Calculated properties

| compound | symmetry | system | functional | remark | result | lab value |
|---|---|---|---|---|---|---|
| Pt1 S4 Zr1 | - | ultrathin sheet, in-plane uniaxial ε = +2%, ⊥ shortest lattice translation | DFT-PBE | - | ionization potential 6.21 eV | - |
| Hf1 Nb1 O8 V1 Zr1 | I-4, No. 82 | pressure: 4.5 GPa | r2SCAN+D3(BJ) | - | volume 10.5 Å³ per atom | - |
| GaVO4 | Cmmm | - | LAK | - | calculated band gap 0.82 eV | - |
| anhydrite (CaSO₄) | - | ε_biax = -0.5% in the (100) plane | DFT-PBEsol | without LO-TO splitting | highest zone-center phonon frequency 1106 cm⁻¹ | unstrained CaSO4 (Cmcm): highest zone-centre phonon 1160 cm⁻¹ (Raman) |
| B1 In1 N1 Sb1 | P3m1, No. 156 | - | PBE+D4 | - | density of states within about 0.2 eV of the Fermi level 0.134 states/eV per atom | - |
| Al1 Si3 | P-6m2, No. 187 | - | DFT-PBE | - | calculated band gap 0.00 eV | - |
| CaMgCuS3 | P-62c | - | DFT-PBE | - | density 2.918 g/cm³; mean distance to the nearest neighbour 2.399 Å; lattice constant a 6.351 Å; lattice constant c 7.302 Å | - |
| Co1 Si1 | P6₃/mmc, No. 194 | initial structure: NiAs type | DFT (LDA) | - | density of states within about 0.2 eV of the Fermi level 0.479 states/eV per atom; mean Fermi velocity 5.438 10⁵ m/s; energy relative to the P213 structure 254.1 meV/atom | - |
| As3 Ga4 P1 | R3m, No. 160 | - | DFT-PBEsol | - | volume 22.0 Å³ per atom | - |
| Ca2 O6 Sn1 Zr1 | P4/mmm, No. 123 | - | DFT-PBE | - | lattice constant a 4.104 Å; lattice constant c 8.140 Å; density 4.676 g/cm³; mean distance to the nearest neighbour 2.201 Å; shortest distance from Sn to its first shell of neighbours 2.011 Å; longest distance from Sn to its first shell of neighbours 2.052 Å | - |
| As2 Ba1 Ga2 Sr1 | Pm, No. 6 | - | DFT-PBEsol | - | density 5.336 g/cm³; mean distance to the nearest neighbour 2.806 Å; lattice constant a 5.111 Å; lattice constant b 4.268 Å; lattice constant c 7.336 Å; β of the conventional cell 90.48 ° | - |
| Co2 Fe2 Ni7 Pt1 | Pmm2, No. 25 | - | EAM (force field) | - | volume 11.2 Å³ per atom | - |
| Mo1 Nb2 Ru9 | P4/mmm, No. 123 | - | DFT-PBEsol | - | calculated band gap 0.00 eV | - |
| Ba1 Ca2 O1 Pb1 | P4/mmm, No. 123 | (100) in-plane biaxial strain of +1%, no out-of-plane cell relaxation | SevenNet-0 (machine-learned potential) | - | lowest optical phonon at the zone centre (negative if imaginary) 21.60 cm⁻¹ | - |
| La4 Mg1 O12 V3 | P-1, No. 2 | - | PBE+U | - | volume 12.5 Å³ per atom | - |
| C1 Li1 O2 | P2₁/c, No. 14 | - | DFT-PBEsol | - | mean electron effective mass 2.60 electron masses | - |
| Al1 In3 N6 Sc2 | Pm, No. 6 | - | DFT (r2SCAN) | - | shortest distance from N to its first shell of neighbours 2.147 Å; longest distance from N to its first shell of neighbours 2.382 Å | - |
| AlB2As3 | Cmcm | - | rev-vdW-DF2 | - | density 3.733 g/cm³; mean distance to the nearest neighbour 2.019 Å; lattice constant a 3.563 Å; lattice constant b 19.19 Å; lattice constant c 7.114 Å; mean distance from the As site to its first shell of neighbours 1.995 Å | - |
| Eu1 La1 O3 | P3m1, No. 156 | - | MACE-MPA-0 (machine-learned potential) | - | volume 15.9 Å³ per atom | - |
| Nb1 O6 Pb2 Zr1 | P4mm, No. 99 | ε_biax = +2.4% in the (001) plane | SevenNet-l3i5 (machine-learned potential) | - | volume 15.0 Å³ per atom | - |
| β-TiBr₃ | P6₃/mcm, No. 193 | ε_biax = +3.6% in the (0001) plane | DFT (LDA) | doubtful | density of states within about 0.2 eV of the Fermi level 0.580 states/eV per atom; spin polarisation near the Fermi level 34.19 % | - |
| 2H-WSe₂ | - | ε_biax = -0.75% in the (0001) plane | PET-MAD-S 1.6+D3(BJ) (machine-learned potential) | - | energy relative to the unstrained cell 1.651 meV/atom; mean in-plane stress, positive in tension -1.718 GPa | - |
| Ge5 Si9 | R3m, No. 160 | - | AM05 | - | calculated smallest direct gap 0.972 eV | - |
| Hg1 Lu1 V1 | Fmm2, No. 42 | (010) in-plane biaxial strain of -3%, no out-of-plane cell relaxation | DFT-PBEsol | - | largest spin moment on one atom 2.421 μB; mean in-plane stress, positive in tension -7.880 GPa | - |